When a (0 1 0)-oriented RuIrCo4 surface (space group Amm2) (6.5 Å thick film) is calculated with r²SCAN, the calculated band gap is 0.00 eV. We ran PBEsol+DMFT on Rh6NiPt (space group Cmmm) and found that its calculated band gap is 0.00 eV. When the (110) surface of Sc5GeS4 (space group I4/m) (11.7 Å film) is calculated with HSE, the calculated band gap is 0.00 eV. When a (1 1 0)-oriented Ta2Ru surface (space group P4/mmm) (9.0 Å thick film) is calculated with HSE, the calculated band gap is 0.00 eV. When a (1 0 1)-oriented Nb4MoGe3 surface (space group I4/mcm) (9.0 Å thick film) is calculated with HSE, the calculated band gap is 0.00 eV. We ran v2-sregTM on the (001) surface of Pd6Cu2Ge (space group C2/m) (15.4 Å film) and found that its calculated band gap is 0.00 eV. When a (0 0 1)-oriented PdSbF6 surface (space group Fm-3m) (12.5 Å thick film) is calculated with HISS, the calculated band gap is 0.00 eV. We ran RS-DDH on YGaN2 (space group P3121) and found that its calculated band gap is 4.04 eV. When BaAg2 (space group P6/mmm) is calculated with HSE12, the calculated band gap is 0.00 eV. When Fe2Co5Ni2Pd3 (space group C2/m) is calculated with HSE, the calculated band gap is 0.00 eV. When BaNb4O6 (space group P4/mmm) is calculated with r²SCAN, the calculated band gap is 0.00 eV. We ran TPSSh on Sr4SbAsBr2 (space group P21/m) and found that its calculated band gap is 1.60 eV. We ran HSEsol on a (0 0 1)-oriented neodymium phosphide surface (space group Fm-3m) (5.8 Å thick film) and found that its calculated band gap is 0.17 eV. We ran HSE on the (100) surface of CsAuClF2 (space group C2/m) (9.4 Å film) and found that its calculated band gap is 2.75 eV. We ran r²SCAN on the (100) surface of Ti2V3Si4 (space group P21/c) (12.1 Å film) and found that its calculated band gap is 0.00 eV. We ran GGA-PBEsol on the (110) surface of MgFeIr2 (space group Fm-3m) (8.5 Å film) and found that its calculated band gap is 0.00 eV. When a (1 0 0)-oriented V7Ge surface (space group I4/mmm) (8.4 Å thick film) is calculated with HSE, the calculated band gap is 0.00 eV. When Sc5As4Se (space group Immm) is calculated with r2SCAN+SOC, the calculated band gap is 0.00 eV. When ordered Cd0.5Hg0.5S (space group Cmmm) is calculated with CAM-B3LYP, the calculated band gap is 3.84 eV. When MnAu4Zn3 (space group P4/mmm) is calculated with WC (remark: not the ground state), the calculated band gap is 0.00 eV. When Au8In2SnPbSb4 (space group Cmmm) is calculated with HSE, the calculated band gap is 0.00 eV. We ran HSE on PbTe2 (space group Pnnm) and found that its calculated band gap is 0.71 eV. We ran MVS on the (11-20) surface of AgCl (space group R3m) (10.4 Å film) and found that its calculated band gap is 2.18 eV. In the lab, bulk AgCl (Fm-3m) shows a band gap of 3.0 eV. We ran HSE on a (1 0 0)-oriented MgAl2GeN4 surface (space group I-42m) (4.5 Å thick film) and found that its calculated band gap is 0.17 eV. We ran HSE06+D3(BJ) on In2Al2Se3Te (space group Pm) and found that its calculated band gap is 1.49 eV. We ran GGA-PBEsol on a (1 0 0)-oriented SrYGa4 surface (space group I-4m2) (6.3 Å thick film) and found that its calculated band gap is 0.00 eV. We ran DFT-LDA on a (1 0 1)-oriented Sc3Zn2In surface (space group P4/mmm) (9.5 Å thick film) and found that its calculated band gap is 0.00 eV. We ran HSE on the (100) surface of CeS2 (space group P4/nmm) (8.0 Å film) and found that its calculated band gap is 1.05 eV. We ran r²SCAN on the (100) surface of TiFePt2 (space group I4/mmm) (3.8 Å film) (remark: doubtful) and found that its calculated band gap is 0.00 eV. When a (10-10)-oriented Sc2AuAl3 surface (space group P63/mmc) (13.9 Å thick film) is calculated with HSE, the calculated band gap is 0.00 eV. When a (0 1 0)-oriented InGa2Al2Sb5 surface (space group Cm) (6.6 Å thick film) is calculated with HSE, the calculated band gap is 0.57 eV. We ran MS-PBEl on a (10-10)-oriented Be2Ru surface (space group P63/mmc) (3.7 Å thick film) and found that its calculated band gap is 0.00 eV. When bulk Be2Ru (phase not stated) is measured, the band gap is 0 eV (a metal, no gap).